rhombohedral GaHf2Mn3 (R-3m, no. 166)
functional: PET-OMat-S (machine-learned potential)
bulk modulus: 153 GPa

tetragonal AgTaZr (P4/nmm, no. 129)
functional: AM05
density of states within about 0.2 eV of the Fermi level: 0.877 states/eV per atom

orthorhombic HgMg3S2Se2 (Pmm2, no. 25)
functional: PBE0
computed band gap: 2.94 eV

RhNiHg2 (P4/mmm)
functional: MACE-MPA-0 (machine-learned potential)
remark: doubtful: it relaxed to a cell whose proportions differ from the given one's by over 8%
formation energy: 0.20 eV/atom

CSnZr2 MAX phase
functional: PBEsol
lowest optical phonon at the zone centre (negative if imaginary): 68.33 cm⁻¹

Mg2Sc2Cu (I4/mmm)
functional: r²SCAN
computed band gap: 0.00 eV

tetragonal BaCaGe2Rh2 (P4mm, no. 99)
functional: PBEsol
elastic constant C33: 24.53 GPa
elastic constant C44: 24.06 GPa
Drude plasma energy (mean over directions): 3.015 eV
Drude plasma energy (in the basal plane): 2.815 eV
Drude plasma energy (along c): 3.381 eV
resistivity times mean free path, ρλ (mean over directions): 19.62 10⁻¹⁶ Ω m²

orthorhombic CdHg2STe3Zn (Amm2, no. 38)
functional: r²SCAN
remark: doubtful: the gap is so narrow that the bands may be inverted
hole mass (harmonic mean over directions): 0.076 m_e

rhombohedral Mg2SSe (R-3m, no. 166)
functional: evGW0@r2SCAN
computed band gap: 3.62 eV

tetragonal AuClRb2 (P4/mmm, no. 123)
functional: BEEF-vdW
bulk modulus: 13 GPa

zinc-blende magnesium telluride, +2.4% uniaxial strain along [110]
functional: HSE06
computed band gap: 3.17 eV
measured: unstrained MgTe (F-43m): band gap = 3.5 eV (quoted in the Experimental column of Table 1)

cubic aluminum nitride (AlN) (F-43m, no. 216)
functional: PET-OMAD-S (machine-learned potential)
shear modulus (Hill average): 114.3 GPa
Young's modulus (Hill average): 286.6 GPa
elastic constant C11: 282.2 GPa
elastic constant C12: 149.8 GPa
elastic constant C44: 164.8 GPa
Poisson's ratio (Hill average): 0.254
measured: AlN (P63mc): shear modulus = 131 GPa, Poisson's ratio = 0.24 (ceramic, substrate material); AlN (hexagonal, P63mc): Young's modulus = 310 GPa